First-principles data

DFT-PBEsol gives Pt$_{4}$RuTa in #216 a lowest optical phonon at the zone centre (negative if imaginary) of -72.71 cm⁻¹.
DFT-HSE06 gives Cr$_{3}$V$_{2}$ in #139 a lowest optical phonon at the zone centre (negative if imaginary) of 82.50 cm⁻¹.
DFT-r2SCAN predicts that ordered Cs$_{0.5}$K$_{0.5}$MgSb$_{0.25}$As$_{0.75}$ in #107 (-0.75% biaxial strain in the (001) plane) has a lowest optical phonon at the zone centre (negative if imaginary) of 49.98 cm⁻¹.
DFT-PBEsol predicts that AgBa$_{2}$P in #160 has a lowest optical phonon at the zone centre (negative if imaginary) of 57.64 cm⁻¹.
DFT-r2SCAN predicts that ordered In$_{0.25}$Al$_{0.75}$P$_{0.5}$As$_{0.5}$ in #160 (+2% biaxial strain in the (0001) plane, other dimensions held) has a lowest optical phonon at the zone centre (negative if imaginary) of 56.38 cm⁻¹, a mean electronic relative permittivity of 8.484 and a long-wavelength refractive index (mean over directions) of 2.913.
DFT-r2SCAN gives C40 chromium disilicide in #180 (at 10 GPa) a lowest optical phonon at the zone centre (negative if imaginary) of 215.2 cm⁻¹, a mean lattice thermal conductivity at 300 K of 35.64 W/(m K), a lattice thermal conductivity across the c axis at 300 K of 32.62 W/(m K), a lattice thermal conductivity along the c axis at 300 K of 41.68 W/(m K) and a mean lattice thermal conductivity at 300 K with a single isotope of each element of 38.24 W/(m K). As measured, CrSi2 (P6222) at ambient pressure has a thermal conductivity of 6.28 W/(m K), a thermal conductivity of 10.5 W/(m K) (single crystal, in the basal plane, 300 K, less the electrons' part) and a thermal conductivity of 14.5 W/(m K) (single crystal, along c, 300 K, less the electrons' part).
PET-OMAD-S (machine-learned potential) gives ZnBeGe$_{2}$As$_{4}$ in #121 a lowest optical phonon at the zone centre (negative if imaginary) of 79.52 cm⁻¹, a mean lattice thermal conductivity at 300 K of 24.39 W/(m K), a lattice thermal conductivity across the c axis at 300 K of 25.71 W/(m K), a lattice thermal conductivity along the c axis at 300 K of 21.75 W/(m K) and a mean lattice thermal conductivity at 300 K with a single isotope of each element of 25.44 W/(m K).
r2SCAN+D3(BJ)-ATM predicts that BeLi$_{2}$SiTe$_{4}$ in #82 (at 6 GPa) has a lowest optical phonon at the zone centre (negative if imaginary) of 48.13 cm⁻¹, a mean electronic relative permittivity of 6.807 and a long-wavelength refractive index (mean over directions) of 2.609.
DFT-r2SCAN gives Al$_{4}$Ag in #166 (-2% uniaxial strain along [11-20]) a lowest optical phonon at the zone centre (negative if imaginary) of 71.97 cm⁻¹.
DFT-r2SCAN predicts that Cu$_{4}$HfMg in #216 has a lowest optical phonon at the zone centre (negative if imaginary) of 113.7 cm⁻¹.
DFT-r2SCAN gives chalcopyrite copper thiogallate (+1.5% biaxial strain in the (001) plane) a lowest optical phonon at the zone centre (negative if imaginary) of 81.86 cm⁻¹.
DFT-PBEsol gives Sn$_{2}$Pb$_{3}$SeTe$_{4}$ in #166 (+0.8% biaxial strain in the (11-20) plane) a lowest optical phonon at the zone centre (negative if imaginary) of 23.47 cm⁻¹.
DFT-r2SCAN predicts that orthorhombic gallium sesquiselenide has a lowest optical phonon at the zone centre (negative if imaginary) of 52.17 cm⁻¹, a mean lattice thermal conductivity at 300 K of 7.650 W/(m K) and a mean lattice thermal conductivity at 300 K with a single isotope of each element of 7.894 W/(m K). When Ga2Se3 (phase not stated) is measured, the thermal conductivity is 0.005 W/(cm K) (298 K, lattice part).
DFT-PBEsol gives Ag2Al2STeSe2 in C2 (+0.5% biaxial strain in the (001) plane) a lowest optical phonon at the zone centre (negative if imaginary) of 27.55 cm⁻¹.
DFT-PBEsol gives Cs$_{2}$SeI$_{4}$ in #139 (-1.5% biaxial strain in the (001) plane) a lowest optical phonon at the zone centre (negative if imaginary) of 13.31 cm⁻¹, a mean electronic relative permittivity of 4.229 and a long-wavelength refractive index (mean over directions) of 2.056.
PET-MAD-S 1.6 (machine-learned potential) predicts that Pt3IrSi2 in P-4m2 has a lowest optical phonon at the zone centre (negative if imaginary) of 95.32 cm⁻¹.
DFT-r2SCAN gives ordered Ga$_{0.25}$Al$_{0.75}$P$_{0.25}$Sb$_{0.75}$ in #160 a lowest optical phonon at the zone centre (negative if imaginary) of 46.56 cm⁻¹.
DFT-PBEsol gives ordered Sn$_{0.5}$Ge$_{0.4}$Si$_{0.1}$ in #44 a lowest optical phonon at the zone centre (negative if imaginary) of 33.95 cm⁻¹.
PET-OMat-S (machine-learned potential) gives CrB-type zirconium monosilicide (+2.4% uniaxial strain along [010], other dimensions held) a lowest optical phonon at the zone centre (negative if imaginary) of 146.1 cm⁻¹.
DFT-PBEsol gives Ca6ZrSe8 in Fm-3m (+2.4% biaxial strain in the (111) plane, other dimensions held) a lowest optical phonon at the zone centre (negative if imaginary) of 71.90 cm⁻¹, a mean electronic relative permittivity of 6.037, a long-wavelength refractive index (mean over directions) of 2.457 and a birefringence (extraordinary less ordinary index) of 0.000.
PET-OMat-S (machine-learned potential) gives HfCuAgSe$_{3}$ in #63 a lowest optical phonon at the zone centre (negative if imaginary) of 35.14 cm⁻¹.
r2SCAN+D3(BJ) predicts that LaFI$_{2}$ in #194 has a lowest optical phonon at the zone centre (negative if imaginary) of 14.99 cm⁻¹.
SevenNet-0 (machine-learned potential) gives Ca2AgIn in Fm-3m a lowest optical phonon at the zone centre (negative if imaginary) of 52.34 cm⁻¹.
DFT-r2SCAN gives RhTeS2 in C2/m (+1.6% biaxial strain in the (001) plane) a lowest optical phonon at the zone centre (negative if imaginary) of 52.35 cm⁻¹.